DFT results

| formula | space group | method | quasiparticle band gap from QSGW including vertex corrections [eV] | smallest direct gap in vertex-corrected quasiparticle self-consistent GW [eV] | experiment |
|---|---|---|---|---|---|
| SbAsS3 | #62 | QSGW with the vertex | 2.07 | 2.19 | SbAsS3 (amorphous): optical gap 1.93 eV (film, 298 K, indirect allowed Tauc fit, as-prepared, optical transmission) |
| Si2ON2 | Cmc21 | QSGW with the vertex | 8.16 | 8.16 | - |
| InSiSe3 | #162 | QSGW with the vertex | 1.93 | 2.54 | - |
| Ag2CdSiS4 | #7 | QSGW with the vertex | 3.05 | 3.12 | Ag2CdSiS4 (Pmn21): band gap 2.56 eV (powder, diffuse reflectance) |
| Sn3S4 | #12 | QSGW with the vertex | 0.87 | 0.87 | - |
| ordered Sn0.5Ge0.25Si0.25 | #122 | QSGW with the vertex | 0.59 | 0.59 | - |
| Rb3I2Br | Immm | QSGW with the vertex | 6.89 | 6.89 | - |
| MgTiN2 | #166 | QSGW with the vertex | 1.47 | 2.58 | - |
| TiS2 | #166 | QSGW with the vertex | 0.55 | 0.92 | TiS2 (1T, P-3m1): band gap 0.17 eV |
| ordered Mg0.25Cd0.75S | #215 | QSGW with the vertex | 3.31 | 3.31 | - |
| Ag2HgSnSeS3 | Cm | QSGW with the vertex | 1.05 | 1.05 | - |
| CsGaS2-mC16 | - | QSGW with the vertex | 5.43 | 5.43 | - |
| ordered InAs0.75P0.25 | #25 | QSGW with the vertex | 0.71 | 0.71 | - |
| CaCrO4 | #141 | QSGW with the vertex | 5.43 | 5.43 | - |
| Zn2SnGeAs4 | I-4 | QSGW with the vertex | 0.97 | 0.97 | - |
| ZnGaPS | R3m | QSGW with the vertex | 3.10 | 3.15 | - |